{"compound": "MoNbN2", "space_group": "P-6m2", "method": "MACE-MPA-0 (machine-learned potential)", "c44 [GPa]": 154.9, "νH": 0.320, "polycrystalline longitudinal sound velocity [km s⁻¹]": 7.847, "vt (polycrystal) [km s⁻¹]": 4.040, "Debye temperature from elastic constants [K]": 613.8}
{"compound": "In2AgIrBa", "space_group": "I4mm", "method": "PET-MAD-S 1.6 (machine-learned potential)", "c44 [GPa]": 26.87, "νH": 0.342, "polycrystalline longitudinal sound velocity [km s⁻¹]": 3.159, "vt (polycrystal) [km s⁻¹]": 1.549, "Debye temperature from elastic constants [K]": 176.9}
{"compound": "PtCo2Fe2", "space_group": "R3m", "method": "EAM (force field)", "c44 [GPa]": 42.43, "νH": 0.369, "polycrystalline longitudinal sound velocity [km s⁻¹]": 4.294, "vt (polycrystal) [km s⁻¹]": 1.955, "Debye temperature from elastic constants [K]": 286.5}
{"compound": "GeSi7", "space_group": "P-4m2", "method": "PET-OMat-S (machine-learned potential)", "c44 [GPa]": 70.31, "νH": 0.215, "empirical Vickers hardness estimate [GPa]": 8.877, "polycrystalline longitudinal sound velocity [km s⁻¹]": 7.762, "vt (polycrystal) [km s⁻¹]": 4.674, "Debye temperature from elastic constants [K]": 559.9}
{"compound": "W3Co3GeSi2", "space_group": "P-62m", "method": "SevenNet-0 (machine-learned potential)", "c44 [GPa]": 53.76, "νH": 0.406, "polycrystalline longitudinal sound velocity [km s⁻¹]": 4.951, "vt (polycrystal) [km s⁻¹]": 1.971, "Debye temperature from elastic constants [K]": 282.3}
{"compound": "B4NPAs2", "space_group": "R3m", "method": "GFN1-xTB (tight binding)", "c44 [GPa]": 116.9}
{"compound": "Cu", "space_group": "Fm-3m", "experimental value": "C44 75 GPa (cubic, single crystal, 298 K)", "method": "PBE", "c44 [GPa]": 77.16}
{"compound": "2H-gallium arsenide", "experimental value": "GaAs (F-43m): Poisson's ratio 0.25, Knoop hardness 7.35 GPa (Knoop microindentation), longitudinal speed of sound 5.2 km/s (293 K), transverse speed of sound 3.35 km/s (300 K); GaAs (cubic, F-43m): Debye temperature 344 K", "method": "PET-MAD-S 1.6+D3(BJ) (machine-learned potential)", "c44 [GPa]": 33.37, "νH": 0.244, "empirical Vickers hardness estimate [GPa]": 6.167, "polycrystalline longitudinal sound velocity [km s⁻¹]": 4.751, "vt (polycrystal) [km s⁻¹]": 2.764, "Debye temperature from elastic constants [K]": 323.6}
{"compound": "PbLi6O5", "space_group": "I4mm", "method": "MACE-MPA-0 (machine-learned potential)", "c44 [GPa]": 32.09, "νH": 0.282, "polycrystalline longitudinal sound velocity [km s⁻¹]": 5.698, "vt (polycrystal) [km s⁻¹]": 3.142, "Debye temperature from elastic constants [K]": 477.2}
{"compound": "PdPtCo", "space_group": "P3m1", "method": "PET-OMat-S (machine-learned potential)", "c44 [GPa]": 62.57, "νH": 0.315, "polycrystalline longitudinal sound velocity [km s⁻¹]": 4.555, "vt (polycrystal) [km s⁻¹]": 2.366, "Debye temperature from elastic constants [K]": 325.8}
{"compound": "thallium indium disulfide-III", "method": "PBEsol", "c44 [GPa]": 25.11, "νH": 0.299, "polycrystalline longitudinal sound velocity [km s⁻¹]": 3.584, "vt (polycrystal) [km s⁻¹]": 1.921, "Debye temperature from elastic constants [K]": 223.5}
{"compound": "Hg2SeTe", "space_group": "R3m", "method": "PBEsol", "remark": "doubtful", "c44 [GPa]": 11.69, "νH": 0.370, "polycrystalline longitudinal sound velocity [km s⁻¹]": 2.820, "vt (polycrystal) [km s⁻¹]": 1.281, "Debye temperature from elastic constants [K]": 135.7}
{"compound": "α-quartz germanium dioxide", "space_group": "P3_221", "experimental value": "C44 37 GPa (single crystal, Brillouin scattering), longitudinal speed of sound 4.1 km/s (α-quartz, polycrystal), transverse speed of sound 2.55 km/s (α-quartz, polycrystal); GeO2 (amorphous, vitreous): Poisson's ratio 0.19 (77 K); GeO2 (tetragonal, P42/mnm): Debye temperature 870 K", "method": "PET-OMat-S (machine-learned potential)", "c44 [GPa]": 34.72, "νH": 0.205, "polycrystalline longitudinal sound velocity [km s⁻¹]": 4.299, "vt (polycrystal) [km s⁻¹]": 2.617, "Debye temperature from elastic constants [K]": 353.9}
{"compound": "Zn2CdMgO4", "space_group": "P3m1", "method": "MACE-MPA-0 (machine-learned potential)", "c44 [GPa]": 25.12, "νH": 0.371, "polycrystalline longitudinal sound velocity [km s⁻¹]": 5.393, "vt (polycrystal) [km s⁻¹]": 2.443, "Debye temperature from elastic constants [K]": 345.3}
{"compound": "In4AlSb5", "space_group": "I-4", "method": "SevenNet-0 (machine-learned potential)", "c44 [GPa]": 14.88}
{"compound": "Ge3Sn", "space_group": "P-4m2", "method": "GFN1-xTB (tight binding)", "c44 [GPa]": 32.18, "νH": 0.327, "empirical Vickers hardness estimate [GPa]": 4.067, "polycrystalline longitudinal sound velocity [km s⁻¹]": 4.422, "vt (polycrystal) [km s⁻¹]": 2.241, "Debye temperature from elastic constants [K]": 252.3}
{"compound": "Ni9Pt2Pd", "space_group": "P4/mmm", "method": "EAM (force field)", "c44 [GPa]": 100.6}
{"compound": "GaNiLiCl6", "space_group": "P-31c", "method": "MACE-MPA-0 (machine-learned potential)", "remark": "not the ground state", "c44 [GPa]": 21.79, "νH": 0.297, "polycrystalline longitudinal sound velocity [km s⁻¹]": 4.654, "vt (polycrystal) [km s⁻¹]": 2.499, "Debye temperature from elastic constants [K]": 307.2}
{"compound": "TaAlCa2O6", "space_group": "P4/mmm", "method": "SevenNet-0 (machine-learned potential)", "c44 [GPa]": 81.46}
{"compound": "Mg4CdS5", "space_group": "P3m1", "method": "PET-OMat-S (machine-learned potential)", "c44 [GPa]": 18.23, "νH": 0.343, "polycrystalline longitudinal sound velocity [km s⁻¹]": 5.532, "vt (polycrystal) [km s⁻¹]": 2.703, "Debye temperature from elastic constants [K]": 314.7}
{"compound": "bcc sodium", "experimental value": "C44 4.19 GPa (single crystal, 299 K, low reliability), Poisson's ratio 0.34", "method": "PBE", "c44 [GPa]": 6.09, "νH": 0.344}
{"compound": "TaWSi2", "space_group": "P4/mmm", "method": "MACE-MPA-0 (machine-learned potential)", "c44 [GPa]": 15.27, "νH": 0.278}
{"compound": "Hf2CN", "space_group": "P4/mmm", "system": "on the lattice of Ti2CN", "method": "SevenNet-l3i5 (machine-learned potential)", "c44 [GPa]": 164.1}
{"compound": "Ag3Au5", "space_group": "I4/mmm", "method": "SevenNet-l3i5 (machine-learned potential)", "c44 [GPa]": 18.89}